Q: What does PBE+D3(BJ) give for a 2D sheet of BiNbC2 (R3m, #160) (1 layer) (remark: doubtful)?
A: The VBM depth below vacuum is 5.76 eV.

Q: What does PBE+D3(BJ) give for a neutral B vacancy (VB) in BC2As (Pmm2, #25) (under +1% of biaxial strain in the (100) plane, 32-atom cell)?
A: The density of states within about 0.4 eV of the Fermi energy is 0.115 states/eV per atom.

Q: What does DFT (PBEsol) give for the (110) surface of rock-salt TiN (Fm-3m) (7.4 Å film)?
A: The total DOS at the Fermi energy is 0.436 states/eV per atom.

Q: What does r2SCAN meta-GGA give for the AgTaS3 (110) surface (Cmcm, #63) (13.0 Å film)?
A: The EA is 5.27 eV.

Q: What does DFT (PBE) give for a neutral Si vacancy (site 1 of 9) in GeSi9 (Cm) (30-atom cell) (remark: doubtful)?
A: The net spin magnetisation per cell is 0.111 μ_B and the largest atomic spin magnetic moment is 0.009 μ_B.

Task: estimate the DFT (PBEsol) result for Ta3Ti2C5 (C2/m).
Answer: formation energy from the elements -0.82 eV atom⁻¹

Q: What does DFT (PBEsol) give for the ZrSiS (100) surface (P4/nmm, #129) (8.9 Å film)?
A: The work function is 4.54 eV.

Task: estimate the PET-MAD-S 1.6 (machine-learned potential) result for Mo substituting for Nb (next to 6 N) in TaNb2CN2 (P3m1) (1 in 8).
Answer: substitution energy 1.56 eV

Q: What does PBE+D3(BJ) give for Bi substituting for Te (site 1 of 3) in Cd5Se2Te3 (Cm) (1 in 9) (remark: doubtful: the moment doesn't fit the electron count, so bands are partly filled on this k-mesh)?
A: The net spin magnetisation per cell is 0.528 μ_B and the largest atomic spin magnetic moment is 0.094 μ_B.

Q: What does PBE+D3(BJ) give for a sheet of Li4OI2 (I4/mmm) (3 layers)?
A: The VBM depth below vacuum is 5.97 eV.

Task: estimate the r2SCAN meta-GGA result for a P dopant on a S site (PS) (next to 3 Mo) in WMoS2Se2 (P3m1, #156) (under -1.5% of biaxial strain in the (0001) plane, 1 in 8).
Answer: calculated largest energy gap near the Fermi level 0.537 eV and calculated energy separation between the highest filled and lowest empty states 0.000 eV
In experiments on WMoS2Se2 (alloy, P63/mmc), the optical gap is 1.74 eV (nanostructure, UV-Vis absorbance).

Q: What does DFT-LDA give for a neutral Ta vacancy in K3Ta2NbO9 (P-3m1) (30-atom cell)?
A: The net spin magnetisation per cell is 5 μ_B and the largest atomic spin magnetic moment is 0.955 μ_B.

Q: What does DFT (PBEsol) give for CoZnAsBr (R3m, #160)?
A: The calculated band gap is 0.00 eV.

Task: estimate the PET-OMat-S (machine-learned potential) result for PrCoMnSi2 (I-4m2, #119).
Answer: lowest zone-center optical phonon frequency (negative if imaginary) 151.5 1/cm

Q: What does DFT (PBE) give for CuGaSeTe (Cc, #9)?
A: The lowest zone-center optical phonon frequency (negative if imaginary) is 58.94 1/cm.

Q: What does RPBE give for YTaO4 (P21, #4)?
A: The CBM effective mass is 1.55 m_0.